DFT results

With CHGNet 0.3.0 (machine-learned potential), we obtain for the Ru-W compound RuW7 in Im-3m (ε_[111] = -0.8%, uniaxial) a volume per atom of 16.0 Å3/atom.

Calculations on layered RhLiO2 with GGA-PBE yield a volume per atom of 9.8 Å3/atom.

With GGA-PBEsol, we obtain for calcium mercury arsenide (CaHgAs) in P63/mmc a volume per atom of 23.5 Å3/atom.

Calculations on Fe in I-43m with LDA (remark: doubtful) yield a volume per atom of 9.9 Å3/atom. Experiment gives Fe (Im-3m) a volume of 11.78 Å³/atom (diffraction).

Calculations on tantalum vanadium carbide (TaVC2) in R-3m with WC yield a volume per atom of 10.0 Å3/atom.

With GFN1-xTB (tight binding), we obtain for silver copper chloride (AgCuCl2) in P3m1 (at 4 GPa) a volume per atom of 21.9 Å3/atom.

With GGA-PBEsol, we obtain for tantalum tungsten molybdenum nitride (TaWMoN3) in R3 (+4.5% biaxial strain parallel to (0001)) (remark: doubtful: the average over energy may be far from the value at the Fermi level itself, and can even change the other way) an average DOS within approximately ±0.2 eV of the Fermi level of 0.519 states/eV per atom.

With HSE06@PBE, we obtain for TaSbO5 in Pmc21 a calculated band gap of 3.30 eV.